MoO3 (Cc) | CHGNet 0.3.0 (machine-learned potential) (remark: doubtful) | V/N 14.8 Å³/atom [measured: MoO3 (Pnma): volume 12.68 Å³/atom (293 K, diffraction)]
ordered Hf0.5Zr0.5S1.5Se0.5 (C2/m) | HSE06+D3 | V/N 23.8 Å³/atom
AgV4S8 (I-4m2) | DFT (r2SCAN) | V/N 17.7 Å³/atom
Al2Ag5 (R-3m) | MACE-MPA-0 (machine-learned potential) | V/N 17.3 Å³/atom